LAK gives In4GaScN6 [P3] (on the lattice of In4GaAlN6) a hole mass (harmonic mean over directions) of 0.547 m_e.
PBEsol predicts that Sr2LuSbO6 [C2/m] (remark: doubtful) has a hole mass (harmonic mean over directions) of 1.395 m_e.
LDA predicts that Cd5MgS5Se [Cm] has a hole mass (harmonic mean over directions) of 0.345 m_e.
HSE06+D3(BJ) predicts that C2H8IN [C2/m] (at 3 GPa) (remark: doubtful) has a hole mass (harmonic mean over directions) of 2.575 m_e.
HLE17 gives In7GaSe5S3 [P3m1] a hole mass (harmonic mean over directions) of 0.467 m_e.
LDA gives Y2SeO6 [I-42m] (-1% equibiaxial strain in (110)) (remark: doubtful) a hole mass (harmonic mean over directions) of 1.822 m_e.
r²SCAN+D3(BJ) predicts that C18H12P4 [P-1] has a hole mass (harmonic mean over directions) of 1.450 m_e.
r2SCAN gives PtN2 [Pa-3] (+1% uniaxial strain along [001]) (remark: doubtful) a hole mass (harmonic mean over directions) of 0.255 m_e.
HSEsol gives Na2ThP2 [P-3m1] (remark: doubtful) a hole mass (harmonic mean over directions) of 0.936 m_e.
LAK predicts that ZnHF [Pmn2_1] has a hole mass (harmonic mean over directions) of 0.616 m_e and a median energy of the optical transitions of 7.451 eV.
r²SCAN+D3(BJ) predicts that LaLuCl2Br4 [C2] (remark: doubtful) has a hole mass (harmonic mean over directions) of 1.761 m_e.
Experiment gives ZnS (P63mc) a hole mass of 0.49 m_e (in the basal plane, top). r²SCAN+D3(BJ) gives wurtzite ZnS [P63mc] a hole mass (harmonic mean over directions) of 0.498 m_e.
HLE16 gives PbHgS2 [P2_1/m] a hole mass (harmonic mean over directions) of 1.131 m_e.
rVV10 predicts that C20Br14N4 [P-1] (at p = 3 GPa) (remark: doubtful) has a hole mass (harmonic mean over directions) of 1.803 m_e.
rMS-RPBEl gives K2SI3Br3 [Fmm2] (remark: doubtful) a hole mass (harmonic mean over directions) of 0.872 m_e.
PBEsol predicts that rock-salt cesium fluoride has a hole mass (harmonic mean over directions) of 1.809 m_e.
r2SCAN predicts that Na3InCl6 [R3] (remark: doubtful) has a hole mass (harmonic mean over directions) of 3.987 m_e.
LAK gives LiLuNiPb [F-43m] a hole mass (harmonic mean over directions) of 0.198 m_e.
LDA gives InAl3As2P2 [P3m1] (ε_[11-20] = -1.5%, uniaxial) a hole mass (harmonic mean over directions) of 0.305 m_e, an energy relative to the unstrained cell of 1.760 meV/atom and a uniaxial stress, positive in tension of -1.659 GPa.
PBEsol gives Ge6S3Se2Te [Cm] (+2.4% biaxial strain in the (001) plane, other dimensions held) (remark: doubtful) a hole mass (harmonic mean over directions) of 0.307 m_e.
SCAN gives Li2GeCl4 [I4/mmm] (on the lattice of Li2GeBr4) a hole mass (harmonic mean over directions) of 0.294 m_e.
LDA (VWN) predicts that LiNbPtZn [F-43m] has a hole mass (harmonic mean over directions) of 0.209 m_e.
PBEsol gives Nb2O5 [Pmma] (-2% biaxial strain in the (001) plane) a hole mass (harmonic mean over directions) of 1.683 m_e, an energy relative to the unstrained cell of 14.71 meV/atom and a mean in-plane stress, positive in tension of -9.426 GPa.
PBEsol predicts that K3NaNb4O12 [Im-3m] (-1.2% equibiaxial strain in (111)) (remark: doubtful: the result may have an error that comes from the set-up or the analysis) has a hole mass (harmonic mean over directions) of 1.464 m_e.
r²SCAN+rVV10 predicts that silicon monotelluride [Cmc2_1] (ε = +1.5% along [001], all other strain components zero) (remark: doubtful) has a hole mass (harmonic mean over directions) of 0.395 m_e.
LDA predicts that Rb3NbSe3Te [Cc] has a hole mass (harmonic mean over directions) of 1.934 m_e.
rSCAN predicts that MgZnTe2O8 [P2] (on the lattice of MgZnW2O8) (remark: doubtful) has a hole mass (harmonic mean over directions) of 2.816 m_e.
SCAN gives NaLiMgZrSe4 [P2/m] (ε = -1.5% along [100], all other strain components zero) a hole mass (harmonic mean over directions) of 0.468 m_e.
HSE06 gives strontium metatantalate [P-31m] (+1.2% equibiaxial strain in (10-10)) (remark: doubtful) a hole mass (harmonic mean over directions) of 4.707 m_e.
PBEsol+D3(BJ) gives sulfur dioxide [Aea2] a hole mass (harmonic mean over directions) of 2.109 m_e.
r2SCAN gives magnesium zirconate [P4mm] (remark: doubtful) a hole mass (harmonic mean over directions) of 1.579 m_e.
rVV10 predicts that C13H10N4O5 [C2] (+1.5% equibiaxial strain in (010)) (remark: doubtful) has a hole mass (harmonic mean over directions) of 3.996 m_e.